Simulation summary

With PBEsol, we obtain for 2H delafossite copper aluminum oxide (+2% biaxial strain in the (0001) plane) (remark: doubtful) a mean in-plane stress, positive in tension of 6.327 GPa. Calculations on CdZn3O4 (P3m1, No. 156) with HSE06@PBE yield a computed smallest direct gap of 1.722 eV. When CdZn3O4 (alloy, P63mc) is measured, the band gap is 2.46 eV (film, near-band-edge luminescence). With PBE+D3(BJ), we obtain for Sc2Se2Te (R3m, No. 160) (-1.5% biaxial strain in the (0001) plane, other dimensions held) an energy relative to the unstrained cell of 4.326 meV/atom and a mean in-plane stress, positive in tension of -1.690 GPa. Calculations on HZO (HfZrO4) (P-4m2, No. 115) (at 16 GPa) with PBEsol yield a change in volume of -6.617 %. With PET-OMat-S (machine-learned potential), we obtain for Ba2Mn2Sb2O (P63/mmc, No. 194) (-1% uniaxial strain along [0001]) an energy relative to the unstrained cell of 0.444 meV/atom and a uniaxial stress, positive in tension of -0.484 GPa. With PBEsol, we obtain for SrAl2TiO6 (P4/mmm, No. 123) (on the lattice of BaAl2TiO6) a mean distance to the nearest neighbour of 1.988 Å and a mean distance from the Sr site to its 12 nearest neighbours of 2.757 Å. With rev-vdW-DF2, we obtain for Si3C2Ge (P3m1, No. 156) (at 4.5 GPa) a change in volume of -4.827 %. With PW91, we obtain for an ultrathin sheet of Sn4S5Se3 (+1% uniaxial strain in its plane, at right angles to a shortest lattice vector, other dimensions held) (remark: doubtful) an electron affinity of 5.2 eV. With PBE, we obtain for TaNiAl2 (I4/mmm, No. 139) a density of states within about 0.2 eV of the Fermi level of 0.893 states/eV per atom and a mean Fermi velocity of 2.523 10⁵ m/s. With r²SCAN, we obtain for yttrium fluoride (YF3) (P-3m1, No. 164) a computed band gap of 8.5 eV. Calculations on HgMgSeTe (R3m, No. 160) (+4.5% shear strain between [11-20] and [0001]) with PBE0@PBE yield a computed smallest direct gap of 1.640 eV. Calculations on NaMn4O8 (C2/m) with PBE+U yield a largest spin moment on one atom of 3.880 μB. With rev-vdW-DF2, we obtain for HfMoS4 (P-6m2, No. 187) (remark: doubtful) a density of states within about 0.2 eV of the Fermi level of 0.151 states/eV per atom. With revTPSS, we obtain for Ru2Ni2CuAl5 (P2/m, No. 10) (-1.2% uniaxial strain along [001]) a density of states within about 0.2 eV of the Fermi level of 0.347 states/eV per atom. With SCAN, we obtain for PdNi3Sn4 (Pm, No. 6) (+3% biaxial strain in the (100) plane) a density of states within about 0.2 eV of the Fermi level of 0.336 states/eV per atom. Calculations on Li3AgCl3Br (I4mm, No. 107) (-2% uniaxial strain along [110]) with PBE yield a lattice constant a of 5.116 Å, a lattice constant c of 12.44 Å, a density of 3.213 g/cm³, a mean distance to the nearest neighbour of 2.508 Å, a shortest distance from Cl to its first shell of neighbours of 2.400 Å and a mean transverse strain of 0.795 %.